Compound; Symmetry; System; observed; Functional; Remark; Result
cubic OsSn; P2₁3, #198; -; -; r²SCAN; -; "elastic shear modulus 81 GPa; elastic modulus 212 GPa"
tetragonal Mg₂Cd₃TeS₄; I4̄m2, #119; -; -; Boltzmann equation in r2SCAN+rVV10; -; "ratio of coherence conductivity κc to total lattice thermal conductivity κL at 300 K (BTE with the r2SCAN functional) 2.62 %; κL anisotropy (max/min) at 300 K from the r²SCAN phonon BTE 2.73; lowest directional κL at 300 K (r2SCAN, phonon BTE) 1.84 W m⁻¹ K⁻¹; mean phonon Γ/ω at 300 K (r2SCAN BTE) 2.05 %; orientation-averaged phonon thermal conductivity at 300 K from r²SCAN Boltzmann transport calculations 3.97 W m⁻¹ K⁻¹"
wolframite-type gallium tantalate; -; -; -; r²SCAN; -; "ρ 8.22 g/cm^3; signed distance to the hull of all other phases (positive above) -15 meV per atom; atomisation energy per atom 6.38 eV per atom"
Sc2RhIn; Fm-3m; spin-orbit: if heavy; -; isotropic Eliashberg theory in r2SCAN; -; r2SCAN superconducting transition temperature from isotropic Eliashberg theory including any spin-orbit correction 2.8 K
orthorhombic MnNiSi; -; -; net moment 0.873 μB/atom; r²SCAN; -; "maximum magnetic moment on an individual atom 3.15 μB; volume magnetization μ0M 0.99 T; modulus of the electron spin polarization P(EF) 10 %; min(E_non-FM) − EFM 55 meV per magnetic atom"
monoclinic CuMgO₂; C2/m, #12; -; -; r²SCAN; -; B0 154 GPa
orthorhombic magnesium indium oxide; Pnma, #62; -; -; r²SCAN; -; "electronic contribution to the dielectric constant 4.17; wavenumber of the softest optical phonon -113 cm-1; highest zone-centre phonon wavenumber with the longitudinal-optical (LO) correction 702 cm-1"
(0001)-oriented hexagonal Hf₂TaMn₃ surface; P6₃/mmc, #194; -; -; r²SCAN; -; surface energy σ 2.3 J/m²
In6MoO12; R-3; -; -; r2SCAN+rVV10; -; formation energy per atom -1.9 eV per atom
rhombohedral manganese orthotellurate; R3̄, #148; -; density 5.19 g/cm³ (Mg3TeO6 type, pycnometry); r2SCAN+U; -; "ρ 5.28 g/cm^3; signed distance to the hull of all other phases (positive above) 9 meV per atom"
orthorhombic Ti₃SiO; Cmcm, #63; -; -; a learned potential, at 300 K with vibrations, on a structure that the potential relaxed and DFT didn't; -; finite-temperature volume V at 300 K (MLIP, vibrations included) 13.05 A^3/atom
MgZn2Te3; Cc; -; -; DD-r2SCANH with spin-orbit coupling; -; computed band gap 2.7 eV
orthorhombic Er₃CSe₂; Immm, #71; -; -; r²SCAN; 4f moments left out; magnetization M 0.0 μ_B/atom
triclinic SrAs₂P; P1̄, #2; -; -; r²SCAN; -; average volume per atom 24 A^3/atom
orthorhombic TcRu₂; Cmcm, #63; -; -; r2SCAN, from the Fermi surface; -; mean intraband plasma frequency 7.17 eV
hexagonal aluminum monosulfide; P6₃/mmc, #194; -; -; strained cells' levels (r2SCAN, without spin-orbit coupling); -; DP constant for holes 4.4 eV
(010)-oriented monoclinic TaNbO₂N₂ surface; C2/m, #12; -; -; r²SCAN; -; surface energy σ 1.1 J/m²
trigonal Na₃V₃O₈; P3̄, #147; -; -; r2SCAN+DMFT at 600 K with no U on the anions, paramagnetic, at long wavelengths; -; long-wavelength refractive index from DMFT 2.19
tetragonal MgHgCd₂Te₄; I4̄2m, #121; -; -; Boltzmann equation in r2SCAN+rVV10; -; "ratio of coherence conductivity κc to total lattice thermal conductivity κL at 300 K (BTE with the r2SCAN functional) 6.16 %; κL anisotropy (max/min) at 300 K from the r²SCAN phonon BTE 1.05; lowest directional κL at 300 K (r2SCAN, phonon BTE) 1.26 W m⁻¹ K⁻¹; mean phonon Γ/ω at 300 K (r2SCAN BTE) 3.32 %; orientation-averaged phonon thermal conductivity at 300 K from r²SCAN Boltzmann transport calculations 1.30 W m⁻¹ K⁻¹"
orthorhombic Nb₂AsS₁₀; P2₁2₁2, #18; -; -; r²SCAN; -; electronic dielectric permittivity εel (r2SCAN meta-GGA) 5.41
RuZn; P-6m2; -; -; r²SCAN; -; formation energy per atom 0.0 eV per atom
tetragonal Ga₄SnSb₂Te; I4̄2m, #121; -; -; HSE06; -; "Nv*K* (electrons, HSE06) 0.9; effective mass m* of electrons along the axis of smallest mass from the HSE06 hybrid functional 0.04 m_0; largest principal electron effective mass (HSE06) 0.04 m_0; min[E_CB2(k) − E_CB1(k)] for k near the CBM (HSE06) 0.12 eV; assured electron Fermi-surface complexity factor Nv*K* at the HSE06 level 0.9; assured m*_DOS,e (HSE06) 0.04 m_0"
HfPdCu; I4mm; (112) surface; -; r²SCAN; -; surface energy σ 2.0 J/m²
monoclinic barium iodate; C2/c, #15; -; formation enthalpy -1027 kJ/mol (compiled standard thermochemical table); r²SCAN; -; formation energy per atom -1.1 eV per atom